crystal, space group, case, lab value, theory, remark, result
ZnMgCd₂O₄, P4̄m2, "(1,1) superlattice", -, GGA-PBEsol, -, volume 13.8 Å3/atom
BaSrHfSnO6, F-43m, 1 + 1 superlattice, -, MS2, doubtful, mh* (harmonic average over directions) 1.187 m₀
SnZnSbAs, P4̄, "(2,2) superlattice", -, r²SCAN, -, heat of formation -0.16 eV per atom
NiPtCoFe, R3m, -, -, PET-OMat-S (machine-learned potential), -, C11 312.6 GPa; C12 128.5 GPa; C13 111.9 GPa; C33 316.5 GPa; C44 1.80 GPa
CdHg2Zn3Se3S3, Cm, 2 + 2 superlattice, -, Stillinger-Weber (force field), -, volume 23.8 Å3/atom
bismuth sulphide, -, 2D sheet, -, PET-OMAD-S+D3(BJ) (machine-learned potential), -, heat of formation -0.42 eV per atom
stannic sulfide, -, "2D sheet, bilayer, 0° twist, S over deeper-lying S", -, PBE+D3(BJ), -, bilayer binding energy 0.308 J m-2
ZrHfGeSiS₂, Pmm2, "(1,1) superlattice", -, HSE, -, computed Eg 0.00 eV
CoCuIn, P3m1, -, -, GGA-PBEsol, -, magnetic moment per atom 0.48 Bohr magnetons per atom
MnFeCoNi2, Pc, 2 + 2 superlattice, -, RPBE, -, magnetic moment per atom 1.75 Bohr magnetons per atom
Sn₄Cu₂AuPd, Pmm2, "(2,2) superlattice", -, PET-MAD-S 1.6 (machine-learned potential), -, volume 20.2 Å3/atom
strontium dioxide, I4/mmm, -, volume 13.76 Å³/atom (diffraction), PBE+D3, -, volume 14.4 Å3/atom